Simulation summary

| compound | symmetry | case | functional | remark | result | experimental value |
|---|---|---|---|---|---|---|
| Hf₂ZrAu₃Ag₃Zn₃ | Imm2, #44 | - | PET-OMat-S (machine-learned potential) | - | K0 121 GPa | - |
| PbNbP₂O₈ | C2/m, #12 | - | PBEsol | - | formation energy from the elements -2.21 eV per atom | - |
| Na3TeF | Pm-3m | -1.6% biaxial strain in the (001) plane | MACE-MPA-0 (machine-learned potential) | without LO-TO splitting | highest phonon wavenumber at q = 0 (without LO–TO splitting) 247 cm^-1 | - |
| Si7C | Pmm2 | -2.4% uniaxial strain along [100], other dimensions held | r2SCAN | - | mean nearest-neighbour distance 2.124 Å; d_min(Si–first shell) 1.931 Å; first-shell Si bond distance (max.) 2.391 Å | - |
| YTeCl | P4/nmm | - | vdW-DF-C09 | - | volume per atom 24.6 A^3/atom | - |
| Ca₂SiF₈ | C2/m, #12 | - | HSE06 | - | theoretical band gap Eg 9.56 eV | - |
| TaV₂S₅Se | P3m1, #156 | - | rVV10 | - | single-crystal elastic constant C13 13.19 GPa; single-crystal elastic constant C33 49.15 GPa; single-crystal elastic constant C44 10.89 GPa; maximum spin magnetic moment on a single atom 0.837 μ_B; Hill-averaged Poisson ratio 0.266 | - |
| CrCo₂Ni₂ | C2/m, #12 | - | rVV10 | doubtful | theoretical band gap Eg 0.00 eV | - |
| Hf2N | I41/amd | - | SevenNet-0 (machine-learned potential) | without LO-TO splitting | highest phonon wavenumber at q = 0 (without LO–TO splitting) 422 cm^-1 | - |
| MgRhCu₂ | I4/mmm, #139 | - | TPSS | - | volume per atom 13.5 A^3/atom | - |
| KSbS | P2₁/m, #11 | - | r2SCAN | - | me* 0.24 m₀ | - |
| CdSiP2 | I-42d | - | RPA@r2SCAN | - | formation energy from the elements -0.26 eV per atom | formation enthalpy -108.8 kJ/mol |
| ScNbS₄ | P2/c, #13 | - | PBEsol | - | volume per atom 19.4 A^3/atom | - |
| In₅AlAs₃Bi₃ | P3m1, #156 | ε_[11-20] = -1%, uniaxial | PBEsol | - | lowest Γ-point phonon frequency excluding acoustic modes (imaginary reported as negative) 17.53 cm^-1 | - |
| 2H-tin(IV) sulfide | - | under 1.5 GPa | HSE06+D3(BJ) | - | theoretical band gap Eg 2.16 eV | SnS2 (CdI2 type, berndtite, P-3m1) at ambient pressure: band gap 2.2 eV |
| KNa2POS3 | Cm | - | r2SCAN | - | d_min(P–first shell) 1.531 Å; first-shell P bond distance (max.) 1.531 Å | - |
| CrRh₄ | I4/m, #87 | ε_[100] = -1%, uniaxial | WC | - | magnetic moment 0.33 μB/atom | - |
| Mg₂STe | R3m, #160 | [1-100]–[0001] shear strain: +4.5% | PBEsol | - | strain energy 1.875 meV/atom; shear stress σs 0.492 GPa | - |
| Mg₂ScPt₃ | P4/mmm, #123 | - | r2SCAN | - | volume per atom 16.3 A^3/atom | - |
| NbZn | P4/mmm, #123 | - | PBEsol | - | Debye temperature from elastic wave velocities 383.5 K | - |
| LiInS₂ (lithium indium sulfide) | P3m1, #156 | - | HSE06 | - | volume per atom 20.4 A^3/atom | LiInS2 (Pna21): volume 22.43 Å³/atom (diffraction) |
| Si7C5 | P31m | - | r2SCAN | - | me* 0.34 m₀ | - |
| MgZrZn | P4/nmm, #129 | - | PBEsol | - | lowest Γ-point phonon frequency excluding acoustic modes (imaginary reported as negative) 70.22 cm^-1 | - |
| Ba2SrO3 | Immm | - | PBEsol | - | K0 81 GPa | - |
| TiTaWAl | F-43m | - | EAM (force field) | - | GH 46.02 GPa; modulus of elasticity (Hill average) 125.6 GPa; single-crystal elastic constant C11 186.5 GPa; single-crystal elastic constant C12 137.9 GPa; single-crystal elastic constant C44 70.49 GPa; Hill-averaged Poisson ratio 0.364 | - |
| Ta₂W₂Ti | C2/m, #12 | - | HSE06 | - | lowest Γ-point phonon frequency excluding acoustic modes (imaginary reported as negative) 93.08 cm^-1 | - |
| Rh₃As₂ | P-4m2, #115 | - | optPBE-vdW | - | volume per atom 16.0 A^3/atom | - |
| tetragonal SRO | I4/mcm, #140 | (110)-plane biaxial strain: +1%, cell clamped out of plane | PBEsol+DMFT | - | largest long-lived d-shell local moment in the paramagnetic state 1.221 μ_B; largest unscreened (instantaneous) d-shell local moment 1.859 μ_B; quasi-particle mass in units of the bare band mass 2.602 | - |
| HfTiMoZn | P4mm, #99 | - | PET-OMat-S (machine-learned potential) | - | GH 33.37 GPa; modulus of elasticity (Hill average) 91.54 GPa; single-crystal elastic constant C11 183.2 GPa; single-crystal elastic constant C12 104.4 GPa; single-crystal elastic constant C13 90.49 GPa; single-crystal elastic constant C33 144.3 GPa | - |
| LaH2Br | R-3m | at 6 GPa | r2SCAN+D3(BJ) | - | volume per atom 16.5 A^3/atom | - |
| FeNiZn₂ | P4/mmm, #123 | - | SevenNet-0 (machine-learned potential) | doubtful: it relaxed to a cell whose proportions differ from the given one's by over 8% | formation energy from the elements -0.08 eV per atom | - |
| Ca₂NCl (calcium nitride chloride) | R-3m, #166 | - | PET-OMat-S+D3(BJ) (machine-learned potential) | - | lattice thermal conductivity at room temperature, averaged over x, y and z 8.108 W/m·K; κ_lat ⊥ c at room temperature 9.766 W/m·K; κL,c(300 K) 4.792 W/m·K; average κL at room temperature (isotopically pure) 8.485 W/m·K | - |